Simulation summary

Within PBEsol, Y2Cu2Te3S in Cm is found to have a ΔHf of -0.98 eV per atom.
Within GW (G₀W₀@r2SCAN), RhSbSe in P2₁3 is found to have a theoretical smallest direct gap of 1.660 eV.
ordered AgGa₀.₅Al₀.₅S₂ in I-4 was studied in LDA (remark: without LO-TO splitting), where its maximum zone-center phonon frequency (no LO-TO splitting) equals 435 cm^-1.
Within PET-OMat-S (machine-learned potential), CrB-type YSi (uniaxially strained by +0.8% along [100]) is found to have a strain energy per atom of 0.471 meV atom⁻¹ and a uniaxial stress (tension positive) of 0.886 GPa.
ordered Hf₀.₅Ti₀.₅WO₄ in Imm2 was studied in PBEsol, where its lowest optical phonon frequency at Γ (imaginary shown as negative) equals 83.93 cm^-1.
In2SeBr4 in I4/mmm was studied in SCAN+rVV10, where its average volume per atom equals 33.4 Å^3/atom.
Within B3LYP, NaLiTeO₄ in I-4 (+2.4% strain along [110], no Poisson relaxation) is found to have a theoretical band gap Eg of 4.85 eV.
Within SevenNet-l3i5 (machine-learned potential), the cadmium aluminum oxide Cd₂Al₂O₅ in Ima2 (remark: without LO-TO splitting) is found to have a maximum zone-center phonon frequency (no LO-TO splitting) of 784 cm^-1.
Within PBEsol, SrMgZn2Ga in Imm2 is found to have an electronic DOS in a window of about ±0.2 eV centered on the Fermi energy of 0.535 states/eV per atom, a G_VRH of 23.01 GPa, a Hill-averaged Young's modulus of 59.62 GPa, an intraband plasma frequency ωp (isotropic average) of 5.788 eV, a (ρλ)_avg over directions of 10.94 10⁻¹⁶ Ω m² and a νH of 0.296.
InGeI₂Br in Cm was studied in PBEsol, where its lowest optical phonon frequency at Γ (imaginary shown as negative) equals 19.10 cm^-1, its mean clamped-ion dielectric constant equals 8.744 and its long-wavelength index of refraction (isotropic average) equals 2.957.
Within HSE12s, antiperovskite Sr₃NSb in Pm-3m (biaxial ε∥ = -1%, (001) plane) is found to have a theoretical band gap Eg of 0.89 eV. Experiment gives Sr3NSb (Pm-3m) an optical gap of 1.15 eV (at an unstated temperature, by diffuse reflectance, on a powder).
Within LDA, the cobalt cadmium indium germanide Co₄CdInGe₄ in C2/m is found to have an electronic DOS in a window of about ±0.4 eV centered on the Fermi energy of 0.704 states/eV per atom.